First-principles data

crystal; symmetry; case; theory; remark; result; measured
cubic Tl₂SCl₆; Fm-3m; using the Cs₂SCl₆ cell parameters; PBEsol; -; "average nearest-neighbour interatomic distance 2.606 Å; average Tl-site bond length (12 nearest neighbors) 3.598 Å"; -
monoclinic RbBe₂F₅; C2; +3% [010]/[100] shear strain; PBEsol0; -; computed Eg (direct) 10.30 eV; -
orthorhombic Mn₂Co₃Al; Cmmm; ε_biax = +1.5% in the (100) plane; WC; -; computed band-gap energy 0.00 eV; -
orthorhombic ordered PbGe₃.₅Si₀.₅; Imm2; -; PET-OMAD-S (machine-learned potential); -; volume 25.7 Å³/atom; -
rhombohedral Al₂CO; R-3m; (10-10)-plane biaxial strain: +2.25%, cell clamped out of plane; HSE06; -; computed band-gap energy 1.46 eV; -
triclinic ordered Mg₀.₅Hg₀.₅InF₅; P-1; -; HSE06; doubtful; orientationally averaged effective hole mass (harmonic average) 5.213 m₀; -
rhombohedral AuSnAs; R3m; -; r2SCAN; -; computed Eg (direct) 1.027 eV; -
rhombohedral MnPtBr₆; R-3; -; r2SCAN; -; formation energy -0.75 eV atom⁻¹; -
rhombohedral ordered Hg₀.₂₅Cd₀.₇₅S₀.₇₅Se₀.₂₅; R3m; -; Stillinger-Weber (force field); without LO-TO splitting; maximum zone-center phonon frequency (no LO-TO splitting) 373 cm^-1; -
cubic Mg₄Au₄GaHg₃; P-43m; -; MACE-MPA-0 (machine-learned potential); -; softest optical mode frequency at q = 0 (negative if unstable) 33.61 cm^-1; -
trigonal Cd₄Hg₂STe₅; P3m1; ε_biax = +2% in the (0001) plane; PBEsol; -; volume 33.4 Å³/atom; -
Cu2CdPbS2Se2; Fmm2; -; PET-MAD-S 1.6 (machine-learned potential); -; K0 60 GPa; -
rhombohedral ordered Cd₀.₂₅Hg₀.₂₅Zn₀.₅Te; R3m; -; rSCAN; doubtful: it includes the strain energy of another functional's geometry; formation energy -0.44 eV atom⁻¹; -
orthorhombic Cu₃Rh; Immm; -; PBEsol; -; volume 12.0 Å³/atom; -
cubic TiPdNiGa; F-43m; using the TiPdNiAl cell parameters; OFR2; -; computed band-gap energy 0.00 eV; -
tetragonal HfMnRu₂; P4/mmm; using the NbMnRu₂ cell parameters; MACE-MPA-0 (machine-learned potential); -; softest optical mode frequency at q = 0 (negative if unstable) 129.9 cm^-1; -
rhombohedral CdGa₄As₄Te; R3m; -; optB88-vdW; -; volume 26.3 Å³/atom; -
Sn2C; I-4m2; -; r2SCAN; -; formation energy 0.72 eV atom⁻¹; -
Zr2VW; R-3m; -; MACE-MPA-0 (machine-learned potential); -; volume 18.7 Å³/atom; -
La6Sn3O2; I4/mmm; -; MACE-MPA-0 (machine-learned potential); -; K0 51 GPa; -
Pt2Cu3; C2/m; -; HSE06; -; formation energy -0.16 eV atom⁻¹; -
cubic ScAgCuIn; F-43m; ε_biax = -2% in the (001) plane; HSE06; without LO-TO splitting; maximum zone-center phonon frequency (no LO-TO splitting) 220 cm^-1; -
monoclinic ordered Cs₀.₄Na₀.₆H; C2/m; -; PET-MAD-S 1.6 (machine-learned potential); without LO-TO splitting; maximum zone-center phonon frequency (no LO-TO splitting) 820 cm^-1; -
InGa2Al2N5; Cm; -; r2SCAN; -; "softest optical mode frequency at q = 0 (negative if unstable) 111.0 cm^-1; mean electronic dielectric constant ε∞ 5.273; n∞ (orientational average) 2.296"; -
wurtzite AlAs; P6₃mc; -; LDA; -; formation energy -0.47 eV atom⁻¹; AlAs (F-43m): formation enthalpy = -27.8 kcal/mol, or -0.603 eV/atom (298 K)
trigonal K₂SnH₆; P-3m1; -; r2SCAN; -; volume 14.3 Å³/atom; -
Ru2CuAl; P4/mmm; -; MS-PBEl; -; N(E) within ~0.2 eV of EF 0.742 states/eV per atom; -
cubic CaZrF₆; -; ε_biax = +0.8% in the (001) plane; AM05; -; "elastic strain energy 1.346 meV per atom; direction-averaged in-plane stress σip (positive for tension) 1.353 GPa"; -
orthorhombic ordered Ba₀.₇₅Ca₀.₂₅Te; Cmmm; (001)-plane biaxial strain: +2%, cell clamped out of plane; r2SCAN0; -; computed band-gap energy 3.23 eV; -
tetragonal ordered In₀.₇₅Ga₀.₂₅As; P-4m2; (110)-plane biaxial strain: +1.5%, cell clamped out of plane; HSE06; -; computed Eg (direct) 0.319 eV; unstrained In0.75Ga0.25As (alloy, F-43m): band gap = 0.57 eV (12 K, band-to-band photoluminescence peak)
orthorhombic ZrIrCu; Cmcm; -; r2SCAN; -; "a 4.185 Å; length of lattice vector b 9.192 Å; c-axis lattice parameter 5.103 Å; mass density 11.74 g cm⁻³; average nearest-neighbour interatomic distance 2.629 Å"; -
BaTe; P63/mmc; -; PBEsol; -; "Voigt–Reuss–Hill shear modulus 16.07 GPa; VRH Young's modulus 41.09 GPa; C11 44.53 GPa; C12 23.29 GPa; C13 19.06 GPa"; -